DFT results

orthorhombic ordered Ba0.5Sr0.25Ca0.25 (Cmm2, #35) | r2SCAN+SOC | volume: 56.8 Å³ per atom
monoclinic Ir2 Ta1 (P2/m, #10) | LDA | volume: 14.9 Å³ per atom
monoclinic Pd3 Ti2 (C2/m, #12) | EAM (force field) | volume: 16.3 Å³ per atom; vs experiment: Pd3 Ti2 (Cmcm): volume = 15.33 Å³/atom (diffraction)
cubic ReO3 (Pm-3m) | HSEsol | volume: 12.8 Å³ per atom; vs experiment: volume = 13.02 Å³/atom (diffraction)
monoclinic Pt1 Ta5 (P2/m, #10) | PBEsol | volume: 17.1 Å³ per atom
orthorhombic ordered Ga0.2Al0.8N (Immm, #71), at 3 GPa | PET-OMat-S (machine-learned potential) | volume: 8.6 Å³ per atom
orthorhombic ordered In0.8Ga0.2As (Imm2, #44), -2% uniaxial strain along [100] | r2SCAN | volume: 27.0 Å³ per atom
Hf4SiC2S (P-6m2) | PET-OMat-S (machine-learned potential) | volume: 15.3 Å³ per atom
1T-HfS2, at 2 GPa | r2SCAN+rVV10 | volume: 21.2 Å³ per atom
La2Pd2PBiO2 (P4mm), at 10 GPa | PET-OMAD-S (machine-learned potential) | volume: 17.1 Å³ per atom
Hg4PbSe4Te (Imm2) | PBEsol | volume: 31.8 Å³ per atom
HfCu (P4/nmm) | PBEsol | volume: 16.3 Å³ per atom
orthorhombic Co4 Si4 Ta1 Zr1 (Cmmm, #65), -1.6% biaxial strain in the (001) plane | PET-MAD-S 1.6 (machine-learned potential) | volume: 12.7 Å³ per atom
trigonal La1 Pd2 Sb2 Zr1 (P-3m1, #164) | r2SCAN+SOC | volume: 22.7 Å³ per atom
trigonal Li1 Te2 Y1 (P-3m1, #164) | SG4 | volume: 27.0 Å³ per atom
monoclinic Ag1 Au1 Ga4 In2 La2 (C2, #5), -0.8% biaxial strain in the (001) plane | PBEsol | volume: 21.4 Å³ per atom
Ba2MgTe2Cl2 (I4/mmm) | r2SCAN+rVV10+SOC | volume: 35.6 Å³ per atom
rhombohedral In1 Sb2 Sn1 (R-3m, #166) | OFR2 | volume: 27.8 Å³ per atom
GaNbO4 (F-43m), +1.5% uniaxial strain along [110] | r2SCAN | volume: 25.0 Å³ per atom; vs experiment: unstrained GaNbO4 (C2): volume = 12.59 Å³/atom (diffraction)
orthorhombic As1 Ni1 Se1 (Pmn2_1, #31) | HISS | volume: 16.7 Å³ per atom; vs experiment: As1 Ni1 Se1 (P213): volume = 16.66 Å³/atom (diffraction)
rhombohedral Ge1 S6 Sc2 Si1 (R3, #146) | LDA | volume: 19.9 Å³ per atom
wurtzite-derived Mg2SbN3 (Cmc21) | AM05 | volume: 13.9 Å³ per atom
rhombohedral I1 O1 Y1 (R-3m, #166) | LDA | volume: 22.0 Å³ per atom
monoclinic O2 Si1 (C2, #5), -1.6% biaxial strain in the (010) plane | HISS | volume: 15.1 Å³ per atom; vs experiment: unstrained O2 Si1 (P3221): volume = 12.56 Å³/atom (diffraction)
rhombohedral K1 Lu1 O2 (R3m, #160) | PET-OMat-S (machine-learned potential) | volume: 15.6 Å³ per atom
half-Heusler MgAuSn | r2SCAN | volume: 22.3 Å³ per atom; vs experiment: volume = 21.95 Å³/atom (diffraction)
tetragonal Cl5 Cs4 Tl1 (I4, #79) | r2SCAN | volume: 41.0 Å³ per atom
trigonal Al1 B1 Ga2 Sb4 (P3m1, #156) | OFR2 | volume: 25.9 Å³ per atom
tetragonal Ga1 Hf5 N4 (I4/m, #87), at 6 GPa | r2SCAN | volume: 12.8 Å³ per atom
tetragonal Al1 Ir1 Rh1 Ta1 (I-4m2, #119) | vdW-DF3-opt2 | volume: 14.9 Å³ per atom
cubic Cd1 Mg1 Mo1 O6 Sr1 (F-43m, #216) | PBEsol | volume: 11.9 Å³ per atom
HfZrV2Sn2 (Cmcm) | PBEsol | volume: 18.9 Å³ per atom